La3AlO (Pm-3m): theory against experiment

Lattice constant a
- calculated, DFT (r2SCAN): 5.039 Å
- expt.: 5.032 Å (X-ray powder diffraction)